chalcopyrite ZnGeAs$_2$, under biaxial strain of +1% in the (100) plane | DFT-HSE06 | calculated band gap 1.0 eV; vs observed: unstrained ZnGeAs2 (I-42d): band gap = 1.15 eV
Sc$_3$InGaN$_5$ (Imm2, no. 44), under biaxial strain of -4.5% in the (001) plane | DFT-r2SCAN | mean electron mass 0.34 m_e
YbMn2Sn2 (I4/mmm) | PBEsol+SOC (remark: not the ground state; 4f moments left out) | density of states within about 0.2 eV of the Fermi level 0.693 states/eV per atom | largest spin moment on one atom 2.548 μB | largest orbital moment on one atom, in size 0.019 μB
Ti2Fe2Co2AlGa (P-4m2) | MACE-MPA-0 (machine-learned potential) | elastic constant C44 128.9 GPa | Poisson's ratio (Hill average) 0.266 | longitudinal speed of sound in a polycrystal 6.758 km/s | transverse speed of sound in a polycrystal 3.814 km/s | elastic Debye temperature 547.0 K
In$_7$P$_2$As$_3$Sb$_2$ (R3m, no. 160), uniaxial [0001] strain of +0.5% | DFT-PBEsol | volume 29 Å³/atom
NbCu (P4/nmm, no. 129) | DFT-PBEsol | volume 15 Å³/atom
Ba2SeH2 (I4/mmm), +1.6% uniaxial strain along [100], other dimensions held | DFT-PBEsol | mean electron mass 0.45 m_e
Mg$_2$CoSn (P6$_3$/mmc, no. 194), under biaxial strain of +0.5% in the (0001) plane | DFT-PBEsol | density of states within about 0.2 eV of the Fermi level 0.591 states/eV per atom | energy relative to the unstrained cell 0.744 meV/atom | mean in-plane stress, positive in tension 1.069 GPa
Ba$_3$FeTa$_2$O$_9$ (P$\bar{3}$m1, no. 164), under biaxial strain of -3% in the (0001) plane | DFT-PBEsol | density of states within about 0.4 eV of the Fermi level 0.183 states/eV per atom | spin polarisation near the Fermi level -99.88 % | largest spin moment on one atom 3.530 μB | energy relative to the unstrained cell 24.42 meV/atom | mean in-plane stress, positive in tension -10.11 GPa
MgSc$_2$N (P6$_3$/mmc, no. 194), under biaxial strain of -1.5% in the (0001) plane | DFT-HSE06 | density of states within about 0.2 eV of the Fermi level 0.674 states/eV per atom
W2Cu5Pt7Au2 (I-42m) | EAM (force field) | shear modulus (Hill average) 54.11 GPa | Young's modulus (Hill average) 149.7 GPa | elastic constant C11 301.9 GPa | elastic constant C12 147.8 GPa | elastic constant C13 196.3 GPa | elastic constant C33 238.0 GPa
TiTaNiGa$_5$ (P4/mmm, no. 123), constrained to the TiTaNiAl$_5$ lattice | DFT-HSE06 | net moment 0.3 μB/atom
InGa$_2$ (I4/mmm, no. 139) | PET-OMat-S (machine-learned potential) | energy of formation 0.1 eV/atom
cubic Laves phase ZrCo$_2$ | MACE-MPA-0 (machine-learned potential) | longitudinal speed of sound in a polycrystal 5.206 km/s | transverse speed of sound in a polycrystal 2.307 km/s | elastic Debye temperature 322.5 K; vs observed: Debye temperature = 420 K (from elastic constants)
Hf2TiV2Se10 (P-3m1) | r²SCAN+rVV10 | volume 23 Å³/atom
Pb$_5$GeO$_8$ (P$\bar{1}$, no. 2), under biaxial strain of +2% in the (001) plane | rev-vdW-DF2 (remark: doubtful) | hole mass (harmonic mean over directions) 1.652 m_e
CaMnO$_3$ (Cmcm, no. 63) | PBEsol+SOC | calculated band gap 0.5 eV; vs observed: CaMnO3 (Pnma): optical gap = 1.55 eV (at room temperature, from the onset of optical conductivity)
WSb$_4$ (C2/c, no. 15) | rev-vdW-DF2 | density of states within about 0.2 eV of the Fermi level 0.406 states/eV per atom
Bi$_2$SSe$_2$ (C2/m, no. 12), at a pressure of 0.5 GPa | rev-vdW-DF2 | hole mass (harmonic mean over directions) 0.424 m_e
CSe2 (Pa-3) | MS0 (remark: doubtful: it includes the strain energy of another functional's geometry) | energy of formation 0.8 eV/atom
HfFeNi$_6$ (P4/mmm, no. 123), uniaxial [001] strain of +1% | DFT-PBEsol | net moment 0.6 μB/atom
CsAlSe$_2$ (Immm, no. 71), at a pressure of 8 GPa | MVS | calculated smallest direct gap 3.732 eV
V2MoPb (Ama2) | SevenNet-0 (machine-learned potential) | energy of formation 0.3 eV/atom
BiBr$_3$ (P2$_1$/c, no. 14), uniaxial [010] strain of -1% | vdW-DF2 | volume 37 Å³/atom; vs observed: unstrained BiBr3 (C2/m): volume = 36.37 Å³/atom (diffraction)
In$_3$Ga$_2$BSb$_6$ (P3m1, no. 156), under biaxial strain of -1% in the (11$\bar{2}$0) plane | DFT-PBEsol | energy relative to the unstrained cell 1.983 meV/atom | mean in-plane stress, positive in tension -0.952 GPa
Ba$_2$La$_2$O$_5$ (P2$_1$/c, no. 14), under biaxial strain of +0.75% in the (001) plane | DFT-HSE06 | calculated smallest direct gap 5.327 eV
SnCuYS3 (P21/m) | DFT-PBEsol (remark: without LO-TO splitting) | top optical phonon 302 cm-1
C$_2$H$_4$S$_2$ (Pna2$_1$, no. 33), strained +0.75% in shear between [010] and [100] | HSE06+D3 | shear stress 0.008 GPa
Zn$_6$TeS$_5$ (P31m, no. 157) | DFT-HSE06 | mean electron mass 0.20 m_e
Lu$_4$SiSe$_3$ (I4/mmm, no. 139) | PET-OMat-S (machine-learned potential) | lowest optical phonon at the zone centre (negative if imaginary) 54.12 cm⁻¹
Ni$_3$CuAl$_4$ (P2/m, no. 10) | MACE-MPA-0 (machine-learned potential) | shear modulus (Hill average) 62.21 GPa | Young's modulus (Hill average) 163.6 GPa | Poisson's ratio (Hill average) 0.315 | longitudinal speed of sound in a polycrystal 6.303 km/s | transverse speed of sound in a polycrystal 3.278 km/s | elastic Debye temperature 471.1 K
fct CoPt | DFT-PBEsol | volume 13 Å³/atom; vs observed: volume = 13.34 Å³/atom (diffraction)